First-principles data

According to PBE+D3(BJ), the (110) surface of LiZnN (F-43m) (10.3 Å film) (remark: doubtful: it includes the strain energy of another functional's geometry) has a surface energy per unit area of 1.60 J/m2.

At the PBE+D3(BJ) level, neutral Al<sub>S</sub> in ordered AlSe<sub>0.5</sub>S<sub>0.5</sub> (R3m, rhombohedral) (28-atom supercell) shows an average outward breathing displacement of the defect's nearest neighbours of 0.406 Å and a largest displacement of a host atom of 0.541 Å.

According to PBE, neutral Va<sub>Pt</sub> in Ni<sub>9</sub>Pt<sub>2</sub>Mn (P2/m, monoclinic) (24-atom supercell, referenced to the pure elements) (remark: doubtful: it includes the strain energy of another functional's geometry) has a defect formation enthalpy ΔH<sub>f</sub> of 1.44 eV.

At the PBE level, Ti<sub>2</sub>NCl (P-6m2, hexagonal) shows a min. optical phonon freq. at Γ (imag. as negative) of 200.8 cm^-1.

At the PBEsol level, the (110) surface of chalcopyrite ZnSnP2 (I-42d) (7.9 Å film) shows a surface energy per unit area of 0.80 J/m2.

At the r²SCAN level, Sn substituting for Sc (next to 1 Sb, 1 Sc and 7 Te) in Sc2Sb2SeTe5 (Cm) (1 in 6) (remark: doubtful: it includes the strain energy of another functional's geometry) shows a substitution energy of 2.60 eV.

At the HSE06@PBE level, the (110) face of NaCl (16.1 Å slab) shows an ionization energy of 7.31 eV. In experiments on NaCl (Fm-3m), the ionisation energy is 9 eV.

At the PBEsol level, PbAu<sub>4</sub>SiP<sub>2</sub>Sb<sub>2</sub> (Amm2, orthorhombic) shows a D(E) averaged from about 0.4 eV below to about 0.4 eV above E<sub>F</sub> of 0.375 states/eV per atom.

According to PBEsol, the (010) face of ordered Cd<sub>0.5</sub>Zn<sub>0.5</sub>Se (Cm, monoclinic) (8.3 Å slab) has a surface energy per unit area of 0.30 J/m2.

At the PBEsol level, Sn<sub>Sb</sub> in HgCsSb (P6<sub>3</sub>/mmc, hexagonal) (doped with 12.5% tin) (remark: doubtful: the moment doesn't fit the electron count, so bands are partly filled on this k-mesh) shows a net spin magnetic moment per cell of 0.683 Bohr magnetons and a highest spin magnetic moment among all atomic sites of 0.163 Bohr magnetons.

At the PBEsol level, the (110) surface of Al (Fm-3m) (12.8 Å film) shows a surface energy per unit area of 1.16 J/m2. Experimentally, Al (Fm-3m) has a mean surface energy of 0.98 J/m².

According to PBEsol, the (11-20) facet of trigonal Pb3SSeTe (P3m1, trigonal) (8.7 Å film) has a mean nearest-neighbour distance of 2.822 Å, a slab thickness between the outermost nuclei of 6.934 Å and a shortest nearest-neighbor distance of 2.729 Å.

According to optB88-vdW, a freestanding sheet of alpha-SnO (1-layer slab) has an ionization energy of 5.29 eV. In the lab, SnO (P4/nmm) shows an ionisation energy of 4.65 eV (film, p-type, measured in air, photoelectron spectroscopy in air).

According to r2SCAN+D3(BJ), a freestanding sheet of Sn<sub>3</sub>SSe<sub>5</sub> (Cm, monoclinic) (2L) (remark: doubtful) has an ionization energy of 6.24 eV.

At the EAM (force field) level, the (010) face of Mo<sub>2</sub>WTa<sub>3</sub> (Amm2, orthorhombic) (9.6 Å slab) shows a surface energy per unit area of 2.52 J/m2.

According to revPBE, the (010) face of AuSe (C2/m, monoclinic) (7.5 Å slab) has a work function of 4.61 eV.

According to rev-vdW-DF2, neutral W<sub>Se</sub> in ordered W<sub>0.5</sub>Mo<sub>0.5</sub>S<sub>1.5</sub>Se<sub>0.5</sub> (R3m, rhombohedral) (24-atom supercell, referenced to the pure elements) has a defect formation enthalpy ΔH<sub>f</sub> of 5.59 eV.

According to r2SCAN+SOC, the (010) face of MoTi (Cmmm, orthorhombic) (9.3 Å slab) has a work function of 4.71 eV.

According to r²SCAN, the (010) face of ordered Mg<sub>0.5</sub>Zn<sub>0.5</sub>O (C2/m, monoclinic) (4.5 Å slab) has a calculated direct band gap of 0.663 eV. When Mg0.5Zn0.5O (alloy, P63mc) is measured, the band gap is 4.5 eV (film).

At the PBE level, rhombohedral Sb shows a unit-cell parameter a of 4.379 Å and a cell length c of 11.48 Å. Measurements on Sb (R-3m) find a = 4.3, c = 11.252 Å (A7, alpha-arsenic type).

At the PBEsol level, the (001) face of Bi<sub>2</sub>Ca (Cmcm, orthorhombic) (6.8 Å slab) shows a surface energy per unit area of 0.72 J/m2.

At the HSE06@PBE level, the (11-20) surface of Mg3HgSTe3 (P3m1) (4.5 Å film) shows an ionization energy of 6.12 eV.

At the SevenNet-l3i5 (machine-learned potential) level, Sb<sub>Pb</sub> (site 2 of 2) in ordered PbZr<sub>0.5</sub>Ti<sub>0.5</sub>O<sub>3</sub> (P4mm, tetragonal) (on 1 of 6 sublattice sites) (remark: doubtful: it relaxed to a cell whose proportions differ from the given one's by over 8%) shows a substitution energy of 0.88 eV.

At the PBE level, a neutral O vacancy (site 8 of 8) in Mg2CdZnO4 (P1) (32-atom cell) shows an average outward breathing displacement of the defect's nearest neighbours of -0.004 Å and a largest displacement of a host atom of 0.340 Å.